{"formula": "Li2CaGeO4", "sg": "I-42m", "case": "+3% biaxial strain in the (001) plane", "xc": "HSEsol", "calculated band gap [eV]": 5.77}
{"formula": "cubic BAs", "sg": "F-43m", "case": "-2.4% biaxial strain in the (001) plane", "xc": "GW (G₀W₀@PBE)", "calculated band gap [eV]": 1.46, "experimental value": "unstrained BAs (zincblende, F-43m): band gap = 1.83 eV (single crystal, UV-Vis transmission)"}
{"formula": "LaZn", "sg": "Pm-3m", "xc": "r2SCAN", "density of states within about 0.2 eV of the Fermi level [states/eV per atom]": 1.004, "mean Fermi velocity [10⁵ m/s]": 4.113}
{"formula": "Al1 Ga2 N3", "sg": "P3m1, No. 156", "case": "biaxially strained by +2% in the (0001) plane", "xc": "PET-OMAD-S (machine-learned potential)", "volume [Å³/atom]": 11.4}
{"formula": "Na", "sg": "Im-3m", "xc": "PET-MAD-S 1.6 (machine-learned potential)", "volume [Å³/atom]": 37.6, "experimental value": "volume = 37.71 Å³/atom (5 K, diffraction)"}
{"formula": "AlB2-type TaB2", "sg": "P6/mmm", "case": "-2% biaxial strain in the (11-20) plane", "xc": "LDA", "calculated band gap [eV]": 0.00, "experimental value": "unstrained TaB2 (P6/mmm): band gap = 0 eV (metallic, no gap)"}
{"formula": "hexagonal La2O2S", "sg": "P-3m1", "case": "at 2 GPa", "xc": "PET-OMat-S+D3(BJ) (machine-learned potential)", "mean lattice thermal conductivity at 300 K [W/(m K)]": 12.96, "lattice thermal conductivity across the c axis at 300 K [W/(m K)]": 14.24, "lattice thermal conductivity along the c axis at 300 K [W/(m K)]": 10.40, "mean lattice thermal conductivity at 300 K with a single isotope of each element [W/(m K)]": 12.98, "experimental value": "La2O2S (hexagonal, P-3m1) at ambient pressure: thermal conductivity = 0.05 W/(cm K) (single crystal)"}
{"formula": "N2 Nb1 Ta1", "sg": "P4/mmm, No. 123", "case": "cell parameters taken from TaNbC2", "xc": "PBEsol", "density of states within about 0.2 eV of the Fermi level [states/eV per atom]": 0.493, "Drude plasma energy (mean over directions) [eV]": 9.852, "Drude plasma energy (in the basal plane) [eV]": 10.02, "Drude plasma energy (along c) [eV]": 9.518, "resistivity times mean free path, ρλ (mean over directions) [10⁻¹⁶ Ω m²]": 4.926, "resistivity times mean free path, ρλ (in the basal plane) [10⁻¹⁶ Ω m²]": 4.784}
{"formula": "D022 niobium trialuminide", "xc": "r2SCAN", "density of states within about 0.2 eV of the Fermi level [states/eV per atom]": 0.116, "Drude plasma energy (mean over directions) [eV]": 1.643, "Drude plasma energy (in the basal plane) [eV]": 1.613, "Drude plasma energy (along c) [eV]": 1.702, "resistivity times mean free path, ρλ (mean over directions) [10⁻¹⁶ Ω m²]": 74.26, "resistivity times mean free path, ρλ (in the basal plane) [10⁻¹⁶ Ω m²]": 78.87}
{"formula": "rock-salt barium telluride", "case": "+1.5% [001] uniaxial strain, lateral dimensions fixed", "xc": "PBE+D3(BJ)", "energy relative to the unstrained cell [meV/atom]": 2.171, "uniaxial stress, positive in tension [GPa]": 1.070}
{"formula": "Al3 Pt1 Rh1 Ru1", "sg": "P4mm, No. 99", "xc": "PBEsol", "resistivity times mean free path, ρλ (in the basal plane) [10⁻¹⁶ Ω m²]": 16.89, "resistivity times mean free path, ρλ (along c) [10⁻¹⁶ Ω m²]": 32.01, "Poisson's ratio (Hill average)": 0.297, "longitudinal speed of sound in a polycrystal [km/s]": 5.922, "transverse speed of sound in a polycrystal [km/s]": 3.182, "elastic Debye temperature [K]": 444.6}
{"formula": "rock-salt magnesium sulfide", "sg": "Fm-3m, No. 225", "xc": "MACE-MPA-0+D3(BJ) (machine-learned potential)", "longitudinal speed of sound in a polycrystal [km/s]": 7.816, "transverse speed of sound in a polycrystal [km/s]": 4.695, "elastic Debye temperature [K]": 601.4}
{"formula": "Li2O", "sg": "Fm-3m", "case": "+2.25% shear strain between [001] and [110]", "xc": "GW (G₀W₀@PBE)", "calculated band gap [eV]": 7.31, "experimental value": "unstrained Li2O (Fm-3m): band gap = 8.0 eV (single crystal)"}
{"formula": "merenskyite (palladium ditelluride)", "case": "biaxially strained by +2.4% in the (0001) plane", "xc": "r2SCAN", "resistivity at 300 K [μΩ cm]": 26.7, "experimental value": "unstrained PdTe2 (P-3m1): resistivity = 23 μΩ cm (single crystal, 295 K, electrical transport)"}
{"formula": "C2 V1 W1", "sg": "P-3m1, No. 164", "xc": "LDA+SOC", "calculated band gap [eV]": 0.00}
{"formula": "K1 Sb1 Zn1", "sg": "P-6m2, No. 187", "case": "biaxially strained by +1.5% in the (0001) plane", "xc": "PBEsol", "lattice constant a [Å]": 4.555, "lattice constant c [Å]": 5.283, "density [g/cm³]": 3.958, "mean distance to the nearest neighbour [Å]": 2.996, "shortest distance from Sb to its first shell of neighbours [Å]": 2.630, "longest distance from Sb to its first shell of neighbours [Å]": 2.630}